Simulation summary

At the PBEsol level, γ-Ge3N4 in Fd-3m shows a minimum optical phonon frequency ω_min at the Γ point (imaginary modes negative) of 149.0 cm^-1, an average high-frequency dielectric constant of 6.931, a direction-averaged n(0) of 2.633 and an optical anisotropy Δn (ne − no) of 0.000. In the lab, it shows a refractive index of 2.4 (Brillouin scattering combined with laser ultrasonics).
At the r2SCAN level, rutile SnO2 in P42/mnm (-1.5% uniaxial strain along [110]) shows a mean atomic volume of 12 Å³/atom. In experiments on unstrained SnO2 (P42/mnm), the volume is 11.91 Å³/atom (diffraction).
At the HSE06 level, orthorhombic LaMoN3 in Pmc21 (+1.6% uniaxial strain along [010]) shows a calculated band gap of 1.8 eV.
At the r2SCAN level, cubic LiHfPtGa in F-43m shows a heat of formation of -0.9 eV per atom.
According to r2SCAN, monoclinic Pd4Sn in P2/m has a mean atomic volume of 17 Å³/atom.
At the r2SCAN level, SrPbBrCl3 in Pmm2 shows a Γ-point frequency of the computational cell's topmost phonon branch of 189.6 cm^-1.
According to HSE06, orthorhombic InB3PSb3 in Pmm2 has a mean atomic volume of 20 Å³/atom.
At the PBEsol level, monoclinic Cd2HgSTe2 in Cm shows a VRH shear modulus G of 14.81 GPa, a Young's modulus E in the Hill approximation of 40.17 GPa, a VRH Poisson's ratio of 0.356, a polycrystalline longitudinal sound velocity of 3.220 km/s, a polycrystalline transverse sound velocity of 1.522 km/s and a Debye characteristic temperature from elastic data of 162.6 K.
According to r2SCAN, orthorhombic Pb2MgSSe2 in Imm2 (+0.75% uniaxial strain along [100]) has a mean atomic volume of 26 Å³/atom.
At the PBEsol level, tetragonal BeCd2Hg2Se5 in I-4m2 shows a minimum optical phonon frequency ω_min at the Γ point (imaginary modes negative) of 13.78 cm^-1.
According to r2SCAN, NiPtCu8 in P4/m has a minimum optical phonon frequency ω_min at the Γ point (imaginary modes negative) of 113.5 cm^-1.
According to r2SCAN, trigonal Cd4Zn2STe5 in P3m1 has a minimum optical phonon frequency ω_min at the Γ point (imaginary modes negative) of 19.48 cm^-1.
According to r2SCAN+D3(BJ), cubic SrAlF6 in Fm-3m (+2.4% biaxial strain in the (001) plane) has an average DOS within approximately ±0.2 eV of the Fermi level of 1.735 states/eV per atom.
According to BEEF-vdW, K2NiF4-type Ca2SiO4 in I4/mmm (+1% biaxial strain in the (100) plane) has a calculated band gap of 4.5 eV.
At the r2SCAN level, cubic TiCo7 in Fm-3m (on the lattice of TiRh7) (remark: doubtful; without LO-TO splitting) shows a highest-frequency Γ mode without LO–TO splitting of 211 cm^-1.
At the PET-OMat-S (machine-learned potential) level, orthorhombic Sc3Zr2TiCo6 in Cmmm (+1.2% biaxial strain in the (001) plane) shows a minimum optical phonon frequency ω_min at the Γ point (imaginary modes negative) of 95.60 cm^-1.